DFT results

## PdYAs (P-6m2)
PBEsol results
elastic-constant Debye temperature T_D: 301.9 K

## Hf2N2Se (Immm)
PBEsol results
lowest Γ-point phonon frequency excluding acoustic modes (imaginary reported as negative): 47.25 cm⁻¹
one-third of the trace of the high-frequency dielectric tensor: 8.551
long-wavelength refractive index n_∞ averaged over polarisation directions: 2.924

## palladium monosilicide (PdSi) (Cmcm)
r²SCAN-L results
atomic volume: 15.8 Å³/atom
experimental value: PdSi (Pnma): volume 14.65 Å³/atom (diffraction)

## SbP3O4F4 (P1)
r²SCAN+D3(BJ) results
enthalpy of formation: -2.00 eV atom⁻¹